Calculated properties

Q: What does r²SCAN+rVV10 give for Cu3AuAl4Te8 (P1)?
A: The calculated band gap is 1.48 eV.

Q: What does r²SCANh give for Ca2Pt3Si (R-3m)?
A: The calculated band gap is 0.00 eV.

Q: What does r2SCAN give for NaSn2P3 (Cmc21)?
A: The calculated band gap is 1.24 eV.

Task: estimate the r2SCAN result for monazite-type strontium selenate.
Answer: calculated band gap 4.67 eV

Q: What does HSE06 give for Rb2KYF6 (P21/c)?
A: The calculated band gap is 8.52 eV.

Task: estimate the HSE06 result for thulium pentaphosphide (TmP5) (P21/m) (remark: 4f levels left out).
Answer: calculated band gap 0.66 eV

Q: What does r2SCAN give for TlNi3O6 (C2/m)?
A: The calculated band gap is 0.44 eV.

Q: What does r2SCAN give for Ti6SiN4 (Cmcm)?
A: The calculated band gap is 0.00 eV.

Task: estimate the r2SCAN result for YAl3C3 (P63/mmc).
Answer: calculated band gap 0.22 eV

Task: estimate the HSE06 result for GaSiO3 (P21).
Answer: calculated band gap 3.79 eV

Task: estimate the HSE06 result for MgSnAsP (Cc).
Answer: calculated band gap 1.65 eV

Q: What does r2SCAN give for Ca2Cu7Al3 (P2/m)?
A: The calculated band gap is 0.00 eV.

Q: What does r²SCAN+rVV10 give for LiVO3 (P21/c)?
A: The calculated band gap is 3.43 eV.
In the lab, LiVO3 (C2/c) shows a band gap of 3.1 eV (powder, 295 K, diffuse reflectance).

Task: estimate the r²SCAN+rVV10 result for vanadium(IV) telluride (VTe2) (C2/m).
Answer: calculated band gap 0.00 eV

Q: What does r2SCAN give for Y5ZrN4 (C2/m)?
A: The calculated band gap is 0.00 eV.

Q: What does DD-RSH-CAM with spin-orbit coupling give for Ga2GeO5 (P-1)?
A: The calculated band gap is 6.23 eV.